Benchmark for TiAg (P4/mmm)

Lattice constant c: calculated: DFT (PBEsol) 4.227 Å; DFT (r2SCAN) 4.243 Å | experiment: 4.077 Å (diffraction)
Lattice constant a: calculated: DFT (PBEsol) 2.774 Å; DFT (r2SCAN) 2.812 Å | experiment: 2.902 Å (diffraction)
Volume: calculated: EAM (force field) 17.71 Å³/atom; SCAN 16.62 Å³/atom; PET-OMAD-S (machine-learned potential) 16.23 Å³/atom; DFT (PBEsol) 16.26 Å³/atom; r2SCAN-L 17 Å³/atom; PET-OMat-S (machine-learned potential) 17.21 Å³/atom; r2SCAN+D3(BJ)-ATM 16.59 Å³/atom; PET-MAD-S 1.6 (machine-learned potential) 16.92 Å³/atom; OFR2 16.45 Å³/atom; rev-vdW-DF2 16.62 Å³/atom; DFT (LDA) 15.82 Å³/atom; SG4 16.3 Å³/atom; hybrid DFT (HSE06) 16.95 Å³/atom; DFT (r2SCAN) 16.78 Å³/atom | experiment: 17.17 Å³/atom (diffraction)